Computed values

famatinite Cu3SbS4 (I-42m) / revPBE / density of states within about 0.2 eV of the Fermi level 0.301 states/eV per atom
hcp hafnium metal (P6<sub>3</sub>/mmc) / WC / density of states within about 0.2 eV of the Fermi level 0.799 states/eV per atom / mean Fermi velocity 3.518 10⁵ m/s
AgSb (P3m1) / PBEsol (remark: doubtful) / density of states within about 0.2 eV of the Fermi level 0.371 states/eV per atom / mean Fermi velocity 9.234 10⁵ m/s
rock salt lanthanum monosulphide, +2% biaxial strain in the (001) plane, other dimensions held / optB88-vdW / density of states within about 0.2 eV of the Fermi level 0.519 states/eV per atom / mean Fermi velocity 7.905 10⁵ m/s / energy relative to the unstrained cell 13.85 meV/atom / mean in-plane stress, positive in tension 4.033 GPa
Cu1 Pt1 (I4<sub>1</sub>/amd) / PBE+SOC / density of states within about 0.2 eV of the Fermi level 0.678 states/eV per atom / mean Fermi velocity 2.464 10⁵ m/s
L12 scandium trialuminide (Pm-3m), at 2.5 GPa / PBE+D2 / density of states within about 0.2 eV of the Fermi level 0.307 states/eV per atom / mean Fermi velocity 7.566 10⁵ m/s
indium metal (In) (I4/mmm), +1.5% biaxial strain in the (110) plane / PBE+D4 / density of states within about 0.2 eV of the Fermi level 0.431 states/eV per atom / mean Fermi velocity 15.27 10⁵ m/s / Drude plasma energy (mean over directions) 10.39 eV / resistivity times mean free path, ρλ (mean over directions) 7.367 10⁻¹⁶ Ω m² / mean in-plane stress, positive in tension -0.152 GPa [observed: unstrained In (I4/mmm): plasma energy 10.9 eV (unrestricted Drude plus two-Lorentz fit)]
Al1 Ba1 Ge1 (I4<sub>1</sub>md) / r2SCAN / density of states within about 0.2 eV of the Fermi level 0.581 states/eV per atom